{"formula": "In₂WO₄", "sg": "C2", "xc": "r²SCAN+rVV10", "energy of formation [eV/atom]": -1.68}
{"formula": "Mo2CS2", "sg": "Cmcm", "xc": "DFT-r2SCAN", "energy of formation [eV/atom]": -0.17}
{"formula": "K₄₀Cu₇GaO₁₆Se₈", "sg": "Imm2", "xc": "DFT-HSE06", "energy of formation [eV/atom]": -1.13}
{"formula": "NaTlAg₃Bi₃Cr₁₆O₅₆", "sg": "I4", "xc": "DFT-r2SCAN", "energy of formation [eV/atom]": -1.61}
{"formula": "Rh2O3(II)-type Cr₂O₃", "xc": "DFT-r2SCAN", "energy of formation [eV/atom]": -2.38, "measured": "Cr2O3 (R-3c): formation enthalpy -1139.7 kJ/mol (298 K)"}
{"formula": "UAl3", "sg": "I4/mmm", "xc": "DFT-r2SCAN", "energy of formation [eV/atom]": -0.07, "measured": "UAl3 (Pm-3m): formation enthalpy -105.4 kJ/mol (powder, 293 K, acid solution calorimetry)"}
{"formula": "Hf5TiTe4", "sg": "Cmmm", "xc": "r²SCAN+D4", "energy of formation [eV/atom]": -0.69}
{"formula": "Ta3Ni4Be2Si2", "sg": "Immm", "xc": "DFT-r2SCAN", "energy of formation [eV/atom]": -0.46}
{"formula": "Fe₂Ga", "sg": "Pnma", "xc": "DFT-r2SCAN", "energy of formation [eV/atom]": -0.11}
{"formula": "Ti₆CuHgC₃Bi", "sg": "R3m", "xc": "DFT-r2SCAN", "energy of formation [eV/atom]": -0.56}
{"formula": "ZnBe₃Te₄", "sg": "I-42m", "xc": "r²SCAN+rVV10", "energy of formation [eV/atom]": -0.47}
{"formula": "Tl2Sn2S5", "sg": "C2/c", "xc": "r²SCAN+rVV10", "energy of formation [eV/atom]": -0.51}